First-principles data

According to TM, Ti6BSb2 (space group P-62m) has a density of states within about 0.4 eV of the Fermi level of 0.651 states/eV per atom. At the PET-OMat-S (machine-learned potential) level, the (001) facet of orthorhombic MnNi5Zn6 (space group Immm) (16.9 Å thick layer) shows a surface energy of 1.50 J/m². At the DFT (PBEsol) level, Al on the In site in InNZr2 MAX phase (site fraction 1/8) shows a density of states within about 0.4 eV of the Fermi level of 0.391 states/eV per atom. According to r2SCAN meta-GGA, Pb on the Ag site in tetragonal Ag4CaSr3 (space group P4/mmm) (site fraction 1/16) has a lattice constant a of 5.473 Å, a lattice constant c of 7.710 Å, a mean distance from the doped site to its 14 nearest neighbours of 3.598 Å and a change in volume per atom of 1.285 %. According to DFT-LDA, a neutral Pt vacancy (site 2 of 3) in Pt2AgSe4 (space group P2/m) (28-atom cell, from the pure elements) (remark: doubtful: it includes the strain energy of another functional's geometry) has a formation energy of 2.05 eV. At the SevenNet-0 (machine-learned potential) level, a neutral Ir-on-Ge antisite in half-Heusler NbIrGe (space group F-43m) (48-atom cell, from the pure elements) shows a formation energy of 0.89 eV. At the DFT (PBEsol) level, tetragonal Pt2Ta (space group I4/mmm) shows a volume of 15.9 Å³ per atom. In experiments on Pt2Ta (Cmcm), the volume is 15.90 Å³/atom (diffraction). According to r2SCAN meta-GGA, the (010) facet of monoclinic Ge3Sn2Te5 (space group Cm) (4.3 Å thick layer) has an ionization potential of 4.45 eV.